r2SCAN gives Pb2ZnHgTe4 (P2/m) (at 6 GPa) a unit-cell edge length a of 7.367 Å, a b-axis length of 4.239 Å, a unit-cell parameter c of 7.413 Å, a density of 9.055 g/cc, an average nearest-neighbour interatomic distance of 2.933 Å and a shortest bond length from Hg to its first coordination sphere of 2.949 Å.

PBEsol predicts that ordered HgSe<sub>0.5</sub>Te<sub>0.5</sub> (I-42m, No. 121) has an energy measured from that of the P-4m2 ordering with an unlike-pair fraction of 33% of -1.521 meV/atom.

PBEsol predicts that NbIrCuAl (P4<sub>2</sub>/mmc, No. 131) has a power reflection coefficient at 589 nm of 49.75 %, a RI at 589 nm of 3.267, an extinction coefficient κ (λ = 589 nm) of 2.793, a RI at 193 nm of 1.720 and an extinction coefficient κ (λ = 193 nm) of 2.603.

PBEsol predicts that In<sub>4</sub>GaB<sub>2</sub>P<sub>7</sub> (Imm2, No. 44) has a formation energy per atom of -0.07 eV/atom.

HSE06 gives LiAgC<sub>2</sub> (P-6m2, No. 187) (-3% (0001) biaxial strain) a strain perpendicular to the (0001) plane of 0.036 %.

r2SCAN predicts that Ti2FeIr2CuGa2 (P-4m2) (-1% biaxial strain in the (001) plane) (remark: doubtful) has a strain energy per atom of 2.553 meV/atom and a direction-averaged in-plane stress σ<sub>ip</sub> (positive for tension) of -2.877 GPa.

PBEsol predicts that V<sub>2</sub>WMo<sub>2</sub> (R-3m, No. 166) has an atomic volume of 14.4 Å³/atom.

r2SCAN gives Sc<sub>4</sub>RuCo (I422, No. 97) (at 8 GPa) a DOS within ~0.2 eV of E<sub>F</sub> of 0.889 states/eV per atom.

WC gives YHfSb (P4/nmm) a DOS within ~0.2 eV of E<sub>F</sub> of 0.833 states/eV per atom, an isotropic shear modulus μ (Hill approximation) of 43.73 GPa, a VRH Young's modulus of 113.7 GPa, an elastic stiffness coefficient c<sub>11</sub> of 129.0 GPa, an elastic stiffness coefficient c<sub>12</sub> of 88.51 GPa and an elastic stiffness coefficient c<sub>13</sub> of 62.56 GPa.

vdW-DF-cx predicts that NaIrS<sub>2</sub> (P-3m1, No. 164) (remark: without LO-TO splitting) has a highest optical phonon frequency at Γ of 343 cm⁻¹.

r2SCAN+rVV10 predicts that Cr2B (I4/mcm) has an atomic volume of 9.2 Å³/atom. In the lab, Cr2B (I4/mcm) shows a volume of 9.67 Å³/atom (diffraction).

evGW0@r2SCAN gives BaTa<sub>2</sub>Se<sub>2</sub>S<sub>4</sub> (Cm, No. 8) (at 0.5 GPa) a calculated minimum direct energy gap of 2.184 eV.

PBEsol predicts that CrCu<sub>4</sub> (P-1, No. 2) (remark: not the ground state) has a net magnetization of 0.00 Bohr magnetons per atom.

MACE-MPA-0 (machine-learned potential) gives W<sub>6</sub>Mo<sub>3</sub>Cr<sub>3</sub>C<sub>7</sub>N<sub>5</sub> (P1, No. 1) (+1% (001) biaxial strain, out-of-plane dimension fixed) a strain energy per atom of 4.864 meV/atom and a direction-averaged in-plane stress σ<sub>ip</sub> (positive for tension) of 7.734 GPa.

BLYP+D3 predicts that Sr4SeTe3 (Cmmm) (-2.4% uniaxial strain along [100]) has a harmonic average of the effective mass of holes over crystal directions of 0.373 m0.

CHGNet 0.3.0 (machine-learned potential) gives GdSn<sub>3</sub> (P4/mmm, No. 123) (-1.5% [110] uniaxial strain) an atomic volume of 26.3 Å³/atom. When unstrained GdSn3 (Pm-3m) is measured, the volume is 25.46 Å³/atom (diffraction).

PBEsol gives VMoBr<sub>6</sub> (R-3, No. 148) a formation energy per atom of -0.78 eV/atom.

PBE0 predicts that Pb<sub>2</sub>Ti<sub>4</sub>O<sub>9</sub>F<sub>2</sub> (C2/m, No. 12) (+2% (010) biaxial strain, out-of-plane dimension fixed) has a calculated minimum direct energy gap of 4.719 eV.

PBEsol predicts that V<sub>3</sub>Nb<sub>2</sub>Al (P4/mmm, No. 123) has a wavenumber of the lowest-lying optical phonon at the Brillouin zone centre (negative if imaginary) of 108.9 cm⁻¹.

r2SCAN+D3(BJ) gives C<sub>14</sub>H<sub>12</sub>N<sub>2</sub>Se<sub>4</sub> (P-1, No. 2) a density of 2.502 g/cc, an average nearest-neighbour interatomic distance of 1.214 Å, a unit-cell edge length a of 3.148 Å, a b-axis length of 9.327 Å, a unit-cell parameter c of 12.67 Å and an average distance from the Se site to the atoms in its nearest-neighbour shell of 1.875 Å.

r2SCAN predicts that SrCaMgGa7 (P-4m2) (remark: doubtful) has a DOS within ~0.4 eV of E<sub>F</sub> of 0.211 states/eV per atom.

LDA predicts that ZrPt<sub>2</sub>SSe<sub>5</sub> (P3m1, No. 156) has a DOS within ~0.2 eV of E<sub>F</sub> of 0.090 states/eV per atom.

r2SCAN predicts that Ac<sub>2</sub>OH<sub>4</sub> (R-3m, No. 166) has an atomic volume of 14.0 Å³/atom.

PET-MAD-S 1.6+D3(BJ) (machine-learned potential) gives Fr<sub>4</sub>CuBr<sub>3</sub> (Cmmm, No. 65) (remark: doubtful: it relaxed to a cell whose proportions differ from the given one's by over 8%) a wavenumber of the lowest-lying optical phonon at the Brillouin zone centre (negative if imaginary) of 14.64 cm⁻¹.